At the r2SCAN+rVV10 level, Bi2Te3 (space group Immm) shows a B0 of 29 GPa. In the lab, Bi2Te3 (R-3m) shows a bulk modulus of 37.4 GPa (at room temperature). At the r2SCAN+DMFT at 600 K level, pyrochlore Mo2La2O7 (double counting: following, bands: r2scan, kelvin: 600) shows a smaller of the magnetic-ion shares of the valence and conduction band edge states in DMFT, taken as 0 when no gap exists or a wide band sets it of 0.00 %. According to DFT (r2SCAN), the C3O6Cl2(02-21) surface (space group R-3c) has a surface energy γ of 0.00 J/m2. At the DFT (r2SCAN) level, Y2SrBaS5 (space group P2_1/m) shows an average volume per atom of 26.3 Å3/atom. At the DFT (r2SCAN) level, MoMnN2 (space group Pbcm) shows a formation energy of -0.64 eV atom⁻¹. According to DFT (r2SCAN), Cr2Be (space group I4/mcm) has a largest atomic magnetic moment of 2.67 μ_B, a magnetisation μ0M of 0.00 T, a magnitude of the spin polarization at the Fermi level of 0.00 % and an energy gain of the FM state over the most stable alternative spin configuration of -171 meV per magnetic atom. At the DFT (PBEsol) level, TiV5Ga2 (space group P-4m2) shows a G of 32 GPa and an elastic modulus of 90 GPa. At the DFT (r2SCAN) level, MnBaSbSe4 (space group P4/nbm) shows a ρ_calc of 4.76 g/cm3. According to r2SCAN+U, with Eu³⁺ and U = 5 eV, CsEuScF7 (space group Cmcm) (U: 5, valence: 3) has a position of the highest occupied 4f level (r2SCAN+U) of -1.6 eV and a r2SCAN+U energy of the lowest unoccupied 4f state of 3.7 eV. According to hybrid DFT (HSE06), La2TiVO6 (space group C2/m) has a formation energy of -3.34 eV atom⁻¹. According to PET-OMat, harmonic, on a structure that the potential relaxed and DFT didn't, Hf2InFeO6 (space group P2_1/c) has a lowest zone-center optical phonon frequency (MLIP, imaginary shown as negative) of 19 cm⁻¹, a MLIP highest zone-center phonon frequency without the non-analytical correction of 771 cm⁻¹, a phonon ω_min over cell-doubling q (ML potential, < 0 if imaginary) of 8 cm⁻¹, a largest imaginary phonon frequency from a machine-learning potential (given as negative, 0 if none) of 0 cm⁻¹, a phonon ω_max (MLIP) of 771 cm⁻¹ and a ⟨ωph⟩ (ML potential) of 321 cm⁻¹. At the r2SCAN+rVV10 level, CuOHBr (space group Pbca) shows a formation energy of -0.75 eV atom⁻¹. According to DFT (r2SCAN), Ru4CoMn3 (space group P6_3/mmc) has a ρ_calc of 9.87 g/cm3, an E_hull (compound itself excluded from the hull) of 145 meV atom⁻¹, a cohesive energy of the solid of 4.92 eV atom⁻¹ and a DOS at the Fermi level of 0.95 per eV per atom. At the DFT (r2SCAN) level, the NiTaB(131) surface (space group Cmcm) (non-spin-polarized) shows a surface energy γ of 3.05 J/m2. At the hybrid DFT (HSE06) level, Ca4Mg3H14 (space group P-62m) shows a computed energy band gap of 4.21 eV. According to DFT (r2SCAN), Ni3NaTe2O12 (space group P-3) (remark: the magnetic order is undecided) has a largest atomic magnetic moment of 1.85 μ_B, a magnetisation μ0M of 0.18 T, a magnitude of the spin polarization at the Fermi level of 100 % and an energy gain of the FM state over the most stable alternative spin configuration of 2 meV per magnetic atom.